AlB2-type zirconium diboride | DFT-PBEsol | elastic constant C33 450.4 GPa | elastic constant C44 262.7 GPa | Poisson's ratio (Hill average) 0.136 | longitudinal speed of sound in a polycrystal 9.607 km/s | transverse speed of sound in a polycrystal 6.234 km/s | elastic Debye temperature 942.1 K; vs observed: C33 = 436.1 GPa (single crystal, 300 K), C44 = 247.5 GPa (single crystal, 300 K), Poisson's ratio = 0.11 (polycrystal), Debye temperature = 585 K (calorimetric, low temperature, acoustic modes only convention, low-temperature heat capacity)